First-principles data

Li₅Mn₄Ni₃Sn₄ (P4̄3m, cubic) was studied in r2SCAN, where its E_form equals -0.27 eV atom⁻¹. Within r2SCAN, Na₅O₃Rb (I4̄m2, tetragonal) is found to have an E_form of -1.26 eV atom⁻¹. AsMn₂NaTe (I4mm, tetragonal) was studied in r2SCAN+rVV10, where its E_form equals -0.62 eV atom⁻¹. Sr2Sn (Fm-3m) was studied in PBE, where its computed direct gap Eg^dir equals 0.50 eV. Measurements on CaPd3O4 (Pm-3n) find a volume of 11.86 Å³/atom (diffraction). Within PBE, CaPd3O4 (Pm-3n) is found to have a mean atomic volume of 12.3 Å³/atom. Zn(CN)2 (P-43m) was studied in r2SCAN, where its computed direct gap Eg^dir equals 6.53 eV. Within r2SCAN, Sr3La6Co2N9 (I4/mmm) is found to have an E_form of -1.17 eV atom⁻¹. Within r2SCAN+rVV10, Br₂CsIn (Pmc2₁, orthorhombic) is found to have a ρ of 4.73 g/cm3 and an E_coh per atom of 2.96 eV atom⁻¹. Within HSE06, on the structure from r2SCAN+D4, YOBr (P4/nmm) is found to have an ε∞ (HSE06) of 3.78. Within r2SCAN, Cu₃LuMg₃Y₂ (Amm2, orthorhombic) is found to have a magnetic moment of 0.00 Bohr magnetons per atom. NiP₂Ta₄ (Cmcm, orthorhombic) was studied in r2SCAN, where its ρ equals 13.39 g/cm3, its energy relative to competing phases equals 135 meV per atom, its E_coh per atom equals 6.83 eV atom⁻¹ and its total DOS at the Fermi energy equals 0.23 per eV per atom. Cl₆SnZr (P3̄1c, trigonal) (gap: HSE06, wavelength: 589, thickness: 500) was studied in r2SCAN with independent particles and HSE06's gap, at 589 nm, where its n at 589 nm (for ħω < direct Eg) equals 2.05 and its double refraction at 589 nm (if that is longer than the direct-gap wavelength) equals 0.216. Within r2SCAN, Cu₂LaMg (Fm3̄m, cubic) is found to have a mean atomic volume of 20.3 Å³/atom. V2O2(OH)3 (Cm) was studied in r2SCAN+rVV10, where its mean atomic volume equals 8.5 Å³/atom. Within PBE, Cl₇CsFe₂ (P2₁, monoclinic) is found to have a ρ of 2.16 g/cm3, an energy relative to competing phases of -13 meV per atom and an E_coh per atom of 3.18 eV atom⁻¹. CsCd2Se3 (C2) was studied in r2SCAN+rVV10 (remark: the crystal is unstable), where its energy release (−ΔE) on reactive uptake of O₂ equals 3.40 eV per molecule. Within r2SCAN+U, MnPdF4 (I41md) is found to have a maximum on-site magnetic moment of 4.24 μ_B, a saturation magnetic polarisation Js of 0.00 T and a min(E_non-FM) − EFM of -69 meV per magnetic atom. V3Co2Ru4Be3 (P-3m1) was studied in r2SCAN, where its E_form equals -0.35 eV atom⁻¹. Within r2SCAN, CrLaS₃ (Pnma, orthorhombic) is found to have a mean atomic volume of 20.6 Å³/atom. AlHfV (Cm, monoclinic) was studied in r2SCAN, where its magnetic moment equals 0.14 Bohr magnetons per atom. Within r2SCAN, Fe3CoBe2 (Fmm2) is found to have an E_form of -0.08 eV atom⁻¹. Within PBEsol+DMFT at 600 K, paramagnetic, natalyite (NaO₆Si₂V) (double counting: following, kelvin: 600) is found to have an Eg (DMFT, paramagnetic) of 1.5 eV, a largest PM-state long-lived site magnetic moment along one axis calculated with DMFT of 2.0 μ_B and a largest equal-time local moment ⟨m_z²⟩^(1/2) from dynamical mean-field theory (DMFT) of 2.15 μ_B. Within HSE06, Ac₃I₅Te₂ (P2₁/m, monoclinic) is found to have a computed band-gap energy of 2.07 eV. Within r2SCAN, O₅PbSiTi (C2/c, monoclinic) is found to have an E_form of -2.71 eV atom⁻¹. Within PBE, C11b PdTi₂ is found to have a ρ of 6.91 g/cm3, an energy relative to competing phases of -39 meV per atom, an E_coh per atom of 5.21 eV atom⁻¹ and a total DOS at the Fermi energy of 0.63 per eV per atom. NaLu2HF6 (C2/m) was studied in HSE06, where its E_form equals -3.46 eV atom⁻¹. Within r2SCAN, Ag4SiO4 (P42/n) is found to have an ε_elec from r2SCAN of 5.32. Within r2SCAN, H₆IrK₂Tl (Fm3̄m, cubic) is found to have a ρ of 5.68 g/cm3, an energy relative to competing phases of 31 meV per atom and an E_coh per atom of 2.82 eV atom⁻¹. manganese trifluoride (MnF₃) (C2/c, monoclinic) (element: Li) was studied in r2SCAN+U, where its average lithium insertion voltage equals 4.08 V and its gravimetric capacity when filled with Li equals 116 mAh/g. Within r2SCAN+D4, Br₄Cl₄N₃P₃ (Cm, monoclinic) is found to have an E_form of -0.53 eV atom⁻¹. CsMgAsO₄·6H₂O (F4̄3m, cubic) was studied in r2SCAN+rVV10, where its E_form equals -1.40 eV atom⁻¹. Measurements on LiMnO2 (Pmmn) find a volume of 9.23 Å³/atom (diffraction). lithium manganese(III) oxide (LiMnO₂) (C2, monoclinic) was studied in r2SCAN, where its mean atomic volume equals 8.8 Å³/atom.